Calculated properties

Compound, Symmetry, expt., Functional, Remark, Average volume per atom [Å3/atom]
SrNiCuGa, R3m, -, r²SCAN+rVV10, -, 19.7
cadmium cyanamide, R-3m, volume = 13.10 Å³/atom (diffraction), BLYP, -, 14.3
YCd2NbO6, R3, -, r²SCAN, -, 13.2
In2Al3N4As, R3m, -, PET-OMAD-S (machine-learned potential), -, 14.3
Ru2AgCu5, P4/mmm, -, PET-OMat-S (machine-learned potential), -, 13.2
TiAlCo4, F-43m, -, r²SCAN, doubtful, 12.2
VRuO4, Cmmm, -, HSE, -, 9.8
NbAgNi4, F-43m, -, GGA-PBEsol, -, 12.3